Simulation summary

Q: What does MACE-MPA-0 (machine-learned potential) give for TiMoTaC3 (space group P3m1) (-1% uniaxial strain along [0001])?
A: The V/N is 11 A^3/atom.

Q: What does r2SCAN give for Ca2ZnWO6 (space group I4/m, No. 87)?
A: The V/N is 12 A^3/atom.

Q: What does r2SCAN give for Ag2ZnAsSeS3 (space group Cm, No. 8) (Cm order with 50% unlike pairs)?
A: The V/N is 23 A^3/atom.

Q: What does r2SCAN give for Zn2In3AlO8 (space group R-3m)?
A: The V/N is 12 A^3/atom.

Task: estimate the rVV10 result for C6H12CuN2O8 (space group P-1).
Answer: V/N 9 A^3/atom
Measurements on C6H12CuN2O8 (P-1) find a volume of 9.14 Å³/atom (100 K, diffraction).

Q: What does SevenNet-l3i5 (machine-learned potential) give for MgAu2CoC (space group P4/mmm)?
A: The V/N is 14 A^3/atom.

Task: estimate the rVV10 result for OsS2Br12 (space group C2/m, No. 12).
Answer: V/N 31 A^3/atom

Task: estimate the r2SCAN result for half-Heusler NbIrGe.
Answer: V/N 18 A^3/atom
Experiment gives NbIrGe (Pnma) a volume of 15.52 Å³/atom (diffraction).

Q: What does r2SCAN give for Ca2TaHfO6 (space group R3, No. 146)?
A: The V/N is 13 A^3/atom.

Q: What does vdW-DF2 give for HfPt2S2Se4 (space group P3m1, No. 156)?
A: The V/N is 25 A^3/atom.

Q: What does r2SCAN give for ZnZrPd2 (space group P63/mmc, No. 194)?
A: The V/N is 17 A^3/atom.

Q: What does PET-MAD-S 1.6 (machine-learned potential) give for scheelite-type BaMoO4 (space group I41/a) (-3% uniaxial strain along [100])?
A: The V/N is 17 A^3/atom.
Experimentally, unstrained BaMoO4 (I41/a) has a volume of 16.67 Å³/atom (298 K, diffraction).

Task: estimate the r2SCAN result for Al2Ge2O7 (space group C2/c, No. 15).
Answer: V/N 11 A^3/atom
Measurements on it find a volume of 11.39 Å³/atom (diffraction).

Task: estimate the vdW-DF3-opt2 result for LaSO (space group Cmce, No. 64).
Answer: V/N 19 A^3/atom
In the lab, it shows a volume of 19.43 Å³/atom (diffraction).

Task: estimate the SevenNet-0 (machine-learned potential) result for CaBeSbH (space group P3m1, No. 156).
Answer: V/N 17 A^3/atom

Q: What does PBEsol give for Zr2Pb (space group I4/mcm)?
A: The V/N is 23 A^3/atom.

Q: What does HSE06 give for Mg3Al2P4 (space group C2/c, No. 15) (at 3 GPa)?
A: The V/N is 19 A^3/atom.

Task: estimate the r2SCAN result for MgZn3Se2Te2 (space group Cmm2, No. 35).
Answer: V/N 27 A^3/atom

Q: What does SevenNet-0 (machine-learned potential) give for LuGaB2O6 (space group R-3, No. 148) (+1.5% biaxial strain in the (0001) plane)?
A: The V/N is 10 A^3/atom.

Task: estimate the r2SCAN result for Sc3BiO (space group Pm-3m, No. 221).
Answer: V/N 18 A^3/atom

Q: What does PBEsol give for Ta5Fe4Cu (space group P4/mmm, No. 123)?
A: The V/N is 14 A^3/atom.

Task: estimate the r2SCAN result for FeSi5 (space group I4/mcm) (-1% biaxial strain in the (001) plane).
Answer: V/N 13 A^3/atom

Q: What does r2SCAN give for In8Ga3 (space group C2/m)?
A: The V/N is 24 A^3/atom.

Q: What does r2SCAN give for Zr2MnCu (space group I4/mmm, No. 139)?
A: The V/N is 17 A^3/atom.